DFT results

We ran r2SCAN on Pt6B (C2/c) and found that its formation energy per atom is -0.1 eV per atom.
When SnLiKBr6 (P-31c) is calculated with r2SCAN+rVV10, the formation energy per atom is -1.2 eV per atom.
When GaSeBr7 (Pc) is calculated with r2SCAN+rVV10, the formation energy per atom is -0.5 eV per atom.
We ran r2SCAN on Sc2CuKS4 (Cmcm) and found that its formation energy per atom is -1.8 eV per atom.
When AgBa2O2F (R-3m) is calculated with r2SCAN, the formation energy per atom is -2.5 eV per atom.
We ran r2SCAN on Pa2N2S (P-3m1) and found that its formation energy per atom is -2.1 eV per atom.
We ran r2SCAN on PdTiHf (I4mm) and found that its formation energy per atom is -0.5 eV per atom.
When Al5CrLa (P4/mmm) is calculated with r2SCAN, the formation energy per atom is -0.2 eV per atom.
When C6H6I2N2O (P-1) is calculated with r2SCAN+rVV10, the formation energy per atom is -0.2 eV per atom.
We ran r2SCAN on Cu3CoLa2Ge4 (P-4m2) and found that its formation energy per atom is -0.5 eV per atom.
We ran r2SCAN on Cu2NiSn3S8 (R-3m) and found that its formation energy per atom is -0.5 eV per atom.
We ran r2SCAN on NbAu2Zn3 (P4/mmm) and found that its formation energy per atom is -0.2 eV per atom.
We ran r2SCAN on L12 Fe3Al (Pm-3m) and found that its formation energy per atom is -0.2 eV per atom. In experiments on Fe3Al (Fm-3m), the formation enthalpy is -78 kJ/mol, or -0.202 eV/atom (assessed experimental data).
When V2O3F (Amm2) is calculated with r2SCAN+U, the formation energy per atom is -2.7 eV per atom.
When Y4Zn2In5 (P2/m) is calculated with r2SCAN, the formation energy per atom is -0.5 eV per atom.
We ran r2SCAN on Al2Am2SiO7 (P21) and found that its formation energy per atom is -3.1 eV per atom.